First-principles data

Calculations on Cd7S2Se3Te2 (R3m) with Stillinger-Weber (force field) yield an atomic volume of 28 Å3/atom.
With MACE-MPA-0 (machine-learned potential), we obtain for Mn6N (P-31m) (remark: without LO-TO splitting) a highest optical phonon frequency at Γ of 580 cm-1.
Calculations on LaPtGa3 (I4mm) with r²SCAN yield an atomic volume of 20 Å3/atom.
With PET-OMAD-S+D3(BJ) (machine-learned potential), we obtain for YPdP (yttrium palladium phosphide) (F-43m) a Hill-averaged shear modulus G_H of 41.44 GPa, a Hill Young's modulus E_H of 111.4 GPa, a single-crystal elastic constant C11 of 163.4 GPa, a single-crystal elastic constant C12 of 97.27 GPa, a single-crystal elastic constant C44 of 48.20 GPa and a Hill-averaged Poisson ratio of 0.344.
Experiment gives Cu3Pd (Pm-3m) a volume of 12.56 Å³/atom (diffraction). Calculations on L12 Cu3Pd with HSE yield an atomic volume of 13 Å3/atom.
Calculations on Cu2GeS3TeZn (Cm) with GGA-PBEsol yield a Hill-averaged shear modulus G_H of 31.65 GPa, a Hill Young's modulus E_H of 83.29 GPa, a Hill-averaged Poisson ratio of 0.316, a polycrystalline longitudinal elastic wave velocity v_l of 4.815 km s⁻¹, a v_t (polycrystal) of 2.500 km s⁻¹ and an elastic Debye temperature θ_D of 306.7 K.
With OFR2, we obtain for F5N2P (P1) (under 1.5 GPa) a calculated minimum direct band gap of 7.554 eV.
Calculations on CaTl2O2 (calcium thallium oxide) (R-3m) with r2SCAN+rVV10 yield an atomic volume of 19 Å3/atom.